Calculated properties

Within PBEsol+D3, a neutral chlorine self-interstitial in CaFCl (P4/nmm) (referenced to the elemental phases, 24 atoms per supercell, biaxial ε_∥ = +0.75% in (001)) (remark: doubtful: it includes the strain energy of another functional's geometry) is found to have a formation energy of 3.49 eV.
In₃NPSb (P3m1) was studied in WC, where its density of states N(E) averaged over approximately E_F ± 0.2 eV equals 0.191 states/eV per atom.
Within PBE, mercury(II) telluride (HgTe) (I-4m2) is found to have a computed band gap of 0.00 eV. In experiments on HgTe (F-43m), the band gap is 0.0 eV (300 K).
A neutral Pt vacancy in TiPtS4 (P-3m1) (24-atom cell, from the pure elements) was studied in PET-OMAD-S (machine-learned potential) (remark: doubtful: it includes the strain energy of another functional's geometry), where its formation energy equals 3.98 eV.
a (111)-oriented Tl₂WCl₆ surface (Fm-3m) (d_slab = 5.8 Å) was studied in LDA (remark: doubtful: it includes the strain energy of another functional's geometry), where its surface energy equals 0.13 J/m².
A selenium-for-arsenic substitution (site 2 of 7) in ordered In₀.₇₅Ga₀.₂₅P₀.₁₂₅As₀.₈₇₅ (Pm) (1 out of 14) was studied in r²SCAN (remark: doubtful), where its energy of substitution equals 0.10 eV.
Within r²SCAN, AlCu (R-3m) (remark: doubtful) is found to have an average electron speed at the Fermi level of 7.987 10⁵ m/s.
a (100)-oriented ScYO₃ surface (C2/m) (d_slab = 11.6 Å) was studied in LDA, where its computed band gap equals 3.63 eV. When ScYO3 (phase not stated) is measured, the band gap is 5.8 eV (film, co-sputtered on Ge).
Mg6SiGe2 (Immm) was studied in r²SCAN, where its computed minimum direct band gap equals 0.681 eV.
A 2D sheet of lanthanum tritelluride (LaTe₃) (Cmcm) (N = 2 layers) was studied in PBE+D3(BJ) (remark: doubtful), where its density of states N(E) averaged over approximately E_F ± 0.2 eV equals 0.250 states/eV per atom.
A (010)-oriented surface of bismuth orthoniobate (BiNbO₄) (P2/c) (d_slab = 17.2 Å) was studied in PBE, where its computed band gap equals 2.41 eV. When bulk BiNbO4 (Pnna) is measured, the band gap is 3.08 eV (powder, diffuse reflectance).
Within optB88-vdW, a neutral selenium self-interstitial in 2H-tungsten(IV) selenide (P6₃/mmc) (+2.4% biaxial strain in the (0001) plane, 24-atom supercell) (remark: doubtful) is found to have a total spin magnetic moment of the cell of 0.206 Bohr magnetons and a largest single-site spin moment (m_max) of 0.089 Bohr magnetons.